| formula | symmetry | case | method | remark | result | measured |
|---|---|---|---|---|---|---|
| BaO6Ru2Sr | Amm2, orthorhombic | - | revPBE | - | magnetic moment 0.11 μB per atom | - |
| O4SnZn3 | Imm2, orthorhombic | - | DFT (PBEsol) | - | electron effective mass 0.49 electron masses | - |
| Al4CuIr | I422, tetragonal | - | PET-OMat-S (machine-learned potential) | - | volume 15.5 Å³ per atom | - |
| CNNbTa | P3m1, trigonal | - | TPSS | doubtful: it includes the strain energy of another functional's geometry | formation energy -0.64 eV per atom | - |
| AlGa3In4N8 | Pm, monoclinic | under +3% shear between [001] and [010] | PET-OMat-S+D3(BJ) (machine-learned potential) | - | energy relative to the unstrained cell 2.476 meV/atom; shear stress 1.936 GPa | - |
| Ag3SbSe3 | R3c | - | PET-OMat-S+D3(BJ) (machine-learned potential) | - | elastic constant C44 11.33 GPa | - |
| O2PbSn | R3m, rhombohedral | ε_biax = +3% in the (0001) plane | DFT (PBE) | - | lattice constant a 3.911 Å; lattice constant c 17.61 Å; density 7.642 g/cm³; mean distance to the nearest neighbour 2.234 Å; shortest distance from Pb to its first shell of neighbours 2.461 Å; longest distance from Pb to its first shell of neighbours 2.461 Å | - |
| AgFeO2 | R-3m, rhombohedral | under uniaxial strain of +3% in the [1-100] direction | PET-OMat-S (machine-learned potential) | doubtful | volume 12.8 Å³ per atom | unstrained AgFeO2 (R-3m): volume 12.39 Å³/atom (diffraction) |